Q: What does r2SCAN give for InGaO3 (space group Pna2_1)?
A: The cell volume per atom is 11.9 A^3/atom.
Measurements on InGaO3 (P63/mmc) find a volume of 11.42 Å³/atom (diffraction).

Q: What does r2SCAN give for Gd2Si2O7 (space group Pnma)?
A: The cell volume per atom is 13.2 A^3/atom.
As measured, Gd2Si2O7 (P-1) has a volume of 12.29 Å³/atom (diffraction).

Q: What does PBEsol give for ZnFe3Ga28N32 (space group P3m1)?
A: The cell volume per atom is 11.4 A^3/atom.

Q: What does r2SCAN+rVV10 give for Rb4P3 (space group Cmcm)?
A: The cell volume per atom is 32.8 A^3/atom.